Calculated properties

DFT-r2SCAN predicts that cubic ZnDy (Pm-3m, no. 221) has a volume per atom of 22 A^3/atom.

DFT-r2SCAN gives trigonal Sc3Sb2Se (P-3m1, no. 164) a volume per atom of 24 A^3/atom.

DFT-r2SCAN predicts that orthorhombic Al5CuZr2 (Pbam, no. 55) has a volume per atom of 17 A^3/atom.

DFT-r2SCAN gives monoclinic CoAs2 (P2_1/c, no. 14) a volume per atom of 15 A^3/atom. As measured, it has a volume of 15.42 Å³/atom (diffraction).

r²SCAN+U gives CaCoF6 (R-3) a volume per atom of 13 A^3/atom.

DFT-r2SCAN gives Sr4Pd5Zn3 (Pm) a volume per atom of 22 A^3/atom.

r²SCAN+rVV10 predicts that monoclinic In4Mg7Pr3 (C2/m, no. 12) has a volume per atom of 25 A^3/atom.

r²SCAN+rVV10 gives Cu2ZnGeTe2S2 (P1) a volume per atom of 22 A^3/atom.

DFT-r2SCAN predicts that orthorhombic TaCsB2O6 (Pmn2_1, no. 31) has a volume per atom of 15 A^3/atom. In experiments on TaCsB2O6 (Pmn21), the volume is 14.41 Å³/atom (diffraction).

DFT-r2SCAN predicts that Tl2Ag2SnTe4 (Fmm2) has a volume per atom of 32 A^3/atom.

DFT-r2SCAN predicts that rhombohedral InNaSe2 (R-3m, no. 166) has a volume per atom of 24 A^3/atom. In experiments on it, the volume is 23.79 Å³/atom (diffraction).

DFT-r2SCAN predicts that orthorhombic GaY4Ge3 (Pmm2, no. 25) has a volume per atom of 23 A^3/atom.

DFT-r2SCAN predicts that hexagonal SnCoTh (P-62m, no. 189) has a volume per atom of 21 A^3/atom.

DFT-r2SCAN predicts that monoclinic Al2GeO6H2 (C2/c, no. 15) has a volume per atom of 9 A^3/atom.

r²SCAN+U gives Ce3VO6 (P21/c) a volume per atom of 14 A^3/atom.

DFT-r2SCAN predicts that rhombohedral BaCs4F6 (R-3c, no. 167) has a volume per atom of 26 A^3/atom.

DFT-r2SCAN predicts that UCo2Ga (P21/m) has a volume per atom of 15 A^3/atom.

DFT-r2SCAN gives VW3 (Immm) a volume per atom of 15 A^3/atom.

r²SCAN+rVV10 predicts that tetragonal Cd3CaSe4 (I-42m, no. 121) has a volume per atom of 30 A^3/atom.

r²SCAN+rVV10 gives rhombohedral Cu3K3P2 (R-3m, no. 166) a volume per atom of 23 A^3/atom. When it is measured, the volume is 23.53 Å³/atom (diffraction).

B3LYP predicts that tetragonal BeZn3S4 (I-42m, no. 121) has a volume per atom of 19 A^3/atom.

DFT-r2SCAN gives cubic Fe12Re17 (I-43m, no. 217) a volume per atom of 13 A^3/atom.

DFT-HSE06 predicts that monoclinic MgTeO4 (P2/c, no. 13) has a volume per atom of 11 A^3/atom.

DFT-r2SCAN gives hexagonal ReHfSi (P-62m, no. 189) a volume per atom of 16 A^3/atom.